Computed values

| crystal | space group | case | measured | theory | remark | highest optical phonon frequency at Γ [cm^-1] |
|---|---|---|---|---|---|---|
| ordered Ga0.75Al0.25As | Cm, No. 8 | - | - | GFN1-xTB (tight binding) | without LO-TO splitting | 344 |
| ordered Sn0.2Si0.8C | I-4m2, No. 119 | - | - | PET-MAD-S 1.6+D3(BJ) (machine-learned potential) | without LO-TO splitting | 880 |
| HfNb2MoC4 | P2/m | - | - | PET-OMat-S (machine-learned potential) | without LO-TO splitting | 690 |
| white tin (Sn) | - | uniaxial [001] strain of +1%, laterally clamped | unstrained Sn (β-Sn, I41/amd): highest zone-centre phonon = 132.5 cm⁻¹ (Γ5 mode, neutron scattering) | r2SCAN | without LO-TO splitting | 125 |
| TaAu2 | I4/mmm | - | - | HISS | without LO-TO splitting | 153 |
| Ru3 V2 Zn1 | P4/mmm, No. 123 | - | - | HSE06 | without LO-TO splitting | 364 |
| Nb1 O12 Yb6 | R-3, No. 148 | lattice fixed to that of Y6NbO12 | - | MACE-MPA-0 (machine-learned potential) | without LO-TO splitting | 716 |
| La2 O6 Pb1 Sr1 | R-3, No. 148 | - | - | r2SCAN | without LO-TO splitting | 561 |
| Cs3TaO2S2 | Imm2 | at 0.5 GPa | - | r2SCAN | without LO-TO splitting | 854 |
| ScAgSe2 | P-421m | - | - | r2SCAN | without LO-TO splitting | 230 |
| ordered In0.25Ga0.75As0.75Sb0.25 | Pm, No. 6 | lattice fixed to that of InGa3P3Sb | - | PBEsol | without LO-TO splitting | 277 |
| O6 V2 Zn1 | Amm2, No. 38 | pressurized to 4 GPa | O6 V2 Zn1 (C2/m) at ambient pressure: highest zone-centre phonon = 914 cm⁻¹ (powder, Raman) | r2SCAN | without LO-TO splitting | 1076 |
| ordered Hg0.2Cd0.8Se0.2Te0.8 | R3m, No. 160 | (0001) in-plane biaxial strain of +1.5% | - | PBEsol | without LO-TO splitting | 178 |
| ordered In0.2Ga0.8P | R3m, No. 160 | +1% [0001] uniaxial strain | - | PBEsol | without LO-TO splitting | 377 |
| C1 Fe2 | I4/mcm, No. 140 | - | - | PBEsol | without LO-TO splitting | 473 |
| Pd1 Sn2 | Fm-3m, No. 225 | +1.5% [001] uniaxial strain | - | PBEsol | without LO-TO splitting | 143 |
| TlVF6 | R-3m | on the lattice of TlTaF6 | - | rVV10 | without LO-TO splitting | 616 |
| anatase-type ZrO2 | I41/amd, No. 141 | pressurized to 4 GPa | ZrO2 (monoclinic, P21/c) at ambient pressure: highest zone-centre phonon = 753 cm⁻¹ (powder, Raman spectroscopy) | PBEsol | without LO-TO splitting | 635 |
| Ca1 K2 S4 Sn1 | P2/m, No. 10 | - | - | BEEF-vdW | without LO-TO splitting | 272 |
| Al3 As2 Cu1 Te2 | P-4m2, No. 115 | - | - | HSE06 | without LO-TO splitting | 383 |
| Ir1 Mn1 Nb1 Ru1 | F-43m, No. 216 | - | - | HSE06 | without LO-TO splitting | 248 |
| Ga3AlP2As2 | P3m1 | +2.4% uniaxial strain along [1-100], other dimensions held | - | PBEsol | without LO-TO splitting | 406 |
| Au1 Ba2 In1 O4 | P4/mmm, No. 123 | - | - | MACE-MPA-0 (machine-learned potential) | without LO-TO splitting | 619 |
| Hf1 Pt1 S8 Sn2 | C2/m, No. 12 | - | - | SevenNet-0 (machine-learned potential) | without LO-TO splitting | 320 |